According to GGA-PBEsol, Re2AlB2 (Cmmm) has a V/N of 10.5 Å³ per atom. According to PET-OMat-S (machine-learned potential), LaF₃ (No. 62) (+1% axial strain in the [100] direction) has a V/N of 14.6 Å³ per atom. Experiment gives unstrained LaF3 (P-3c1) a volume of 13.69 Å³/atom (diffraction). At the PET-MAD-S 1.6 (machine-learned potential) level, Y₂O₃ (No. 132) shows a V/N of 16.0 Å³ per atom. As measured, Y2O3 (Ia-3) has a volume of 14.89 Å³/atom (diffraction). According to GGA-PBE, NdLu₂CrSe₆ (No. 11) has a V/N of 24.2 Å³ per atom. At the PET-OMAD-S (machine-learned potential) level, ZrNbCN (No. 99) (P4mm chemical order, 33% hetero-pairs) shows a V/N of 11.5 Å³ per atom. According to GGA-PBEsol, MgCdZn2S4 (Amm2) has a V/N of 22.5 Å³ per atom. According to GGA-PBE, HgZnSSe (No. 160) (at 1 GPa) has a V/N of 24.6 Å³ per atom. According to GGA-PBE, Sn3Si4Ge7 (R3m) (+0.5% biaxial strain in the (0001) plane) has a V/N of 25.4 Å³ per atom. At the PET-OMat-S (machine-learned potential) level, YScInN₃ (No. 164) (P3̄m1 chemical order, 33% hetero-pairs) shows a V/N of 13.1 Å³ per atom. According to r²SCAN, cubic PbZrO₃ has a V/N of 14.3 Å³ per atom. As measured, PbZrO3 (Pbam) has a volume of 14.25 Å³/atom (300 K, diffraction). According to PBE+D3(BJ), tetragonal BiOCl (P4/nmm) (at 8 GPa) has a V/N of 16.9 Å³ per atom. Experiment gives BiOCl (P4/nmm) at ambient pressure a volume of 18.52 Å³/atom (diffraction). At the GGA-PBE level, Mg2HgZn2Te5 (Cm) (R3m order with 0% unlike pairs) shows a V/N of 32.9 Å³ per atom. According to PET-MAD-S 1.6 (machine-learned potential), Ga₂AlNSb₂ (No. 119) has a V/N of 22.1 Å³ per atom. According to GGA-PBEsol, PbHg₃SeTe₃ (No. 123) (at 3 GPa) has a V/N of 26.3 Å³ per atom. At the SevenNet-0 (machine-learned potential) level, LaYSc₂O₆ (No. 123) shows a V/N of 13.3 Å³ per atom. According to DFT-LDA, In₂PBr (No. 46) has a V/N of 25.8 Å³ per atom. According to GGA-PBEsol, Rb₄PtPdC₄ (No. 164) has a V/N of 25.8 Å³ per atom. According to DFT-LDA, InNbS4 (R-3m) (at 5 GPa) has a V/N of 18.5 Å³ per atom. According to PBE+D3(BJ), GaNbO₄ (No. 10) has a V/N of 12.5 Å³ per atom. In experiments on GaNbO4 (C2), the volume is 12.59 Å³/atom (diffraction). At the PET-OMAD-S (machine-learned potential) level, Sc3Ga2N5 (I4/mmm) shows a V/N of 10.6 Å³ per atom. According to vdW-DF-cx, W₃MoS₂Te₆ (No. 6) has a V/N of 23.6 Å³ per atom. At the rev-vdW-DF2 level, LaHgAl₃ (No. 107) shows a V/N of 21.8 Å³ per atom. At the GGA-PBEsol level, NaCl-type GdS ((112̄0) biaxial strain, ε = +3%) shows a V/N of 21.9 Å³ per atom. According to GGA-PBEsol, karrooite (MgTi₂O₅) (No. 63) (at 6 GPa) has a V/N of 10.9 Å³ per atom. Measurements on MgTi2O5 (Cmcm) at ambient pressure find a volume of 11.37 Å³/atom (diffraction).